| crystal | symmetry | system | theory | remark | formation energy from the elements [eV per atom] | experiment |
|---|---|---|---|---|---|---|
| monoclinic FeCo₆Ni | No. 6 | - | PET-OMat-S (machine-learned potential) | - | 0.01 | - |
| In8P5As3 | Pm | - | SevenNet-l3i5 (machine-learned potential) | - | -0.23 | - |
| In2Hf2O7 | C2/m | - | DFT-LDA | - | -2.82 | - |
| orthorhombic BaSn₂S₃ | No. 63 | - | PET-OMat-S (machine-learned potential) | - | -0.60 | - |
| cubic PdRh₃ | No. 221 | - | PET-OMat-S (machine-learned potential) | - | 0.09 | - |
| rhombohedral LiCoMn₃O₈ | No. 166 | - | PBE+U | - | -1.80 | - |
| monoclinic WTa₅Cr₂N₈ | No. 12 | FM | GGA-PBEsol | - | -0.90 | - |
| trigonal LiCuHBr | No. 156 | - | optB88-vdW | - | -0.46 | - |
| monoclinic W₃MoIr₂Cu₂ | No. 6 | - | GGA-PBEsol | - | 0.05 | - |
| tetragonal Zn₃SSe₂ | No. 119 | - | r²SCAN | - | -0.88 | - |
| cubic Pd₂AgRu | No. 225 | - | GGA-PBE | - | 0.35 | - |
| In5Ga2PAs6 | R3m | - | GGA-PBEsol | - | -0.21 | - |
| trigonal Ni₂CuInSb | No. 156 | - | GGA-PBEsol | - | -0.15 | - |
| Sr2InNbO6 | Fm-3m | - | GGA-PBEsol | - | -2.66 | - |
| orthorhombic LiPdCu | No. 74 | - | DFT-LDA | doubtful: it includes the strain energy of another functional's geometry | -0.16 | - |
| orthorhombic ordered MnSe₀.₅Te₀.₅ | No. 21 | - | GGA-PBEsol | - | -0.12 | - |
| tetragonal ordered Hf₀.₅Zr₀.₅O₂ | No. 115 | - | WC | doubtful: it includes the strain energy of another functional's geometry | -3.64 | - |
| tetragonal Cu₂MnHfF₈ | No. 82 | - | PBE+U | - | -2.81 | - |
| C14 Laves phase TiFe2 | P63/mmc | - | GGA-PBEsol | doubtful | -0.33 | formation enthalpy = -87.4 kJ/mol |
| NiIn2 | Fm-3m | - | LAK | - | -0.12 | - |
| rhombohedral La₂Zn₁₇ | No. 166 | - | MS2 | doubtful: it includes the strain energy of another functional's geometry | -0.27 | formation enthalpy = -473 kJ/mol, or -0.258 eV per atom (give or take 0.036, at 298 K, by solution calorimetry in tin) |
| monoclinic Ga₃AsSb₂ | No. 9 | Cc-type ordering | GGA-PBEsol | - | -0.18 | - |
| hexagonal In₂AlB₃As₆ | No. 174 | - | PET-OMat-S (machine-learned potential) | doubtful: it includes the strain energy of another functional's geometry | 0.43 | - |
| trigonal ordered Ge₀.₁₂₅Si₀.₈₇₅C | No. 156 | - | PET-OMAD-S (machine-learned potential) | - | -0.18 | - |
| trigonal HfVSe₄ | No. 164 | - | MACE-MPA-0 (machine-learned potential) | doubtful: it includes the strain energy of another functional's geometry | -0.96 | - |
| titanium dioxide-II | - | - | DFT-LDA | - | -3.46 | TiO2 (phase not stated): formation enthalpy = -944.7 kJ/mol, or -3.264 eV/atom (298 K) |
| trigonal TaMoN₂ | No. 164 | - | GGA-PBE | doubtful: it includes the strain energy of another functional's geometry | -0.65 | - |
| orthorhombic SnWO₅ | No. 38 | - | GGA-PBEsol | - | -1.85 | - |
| monoclinic PbWS₂Se₂ | No. 10 | - | DFT-LDA | - | -0.46 | - |
| monoclinic ordered Al₂Se₁.₅Te₁.₅ | No. 10 | - | PBE+rVV10L | doubtful: it includes the strain energy of another functional's geometry | -0.53 | - |
| tetragonal Sc₂V₂NiAu | No. 123 | - | GGA-PBEsol | - | -0.15 | - |
| hexagonal Mo₃ReS₈ | No. 187 | - | DFT-LDA | doubtful: it includes the strain energy of another functional's geometry | -0.94 | - |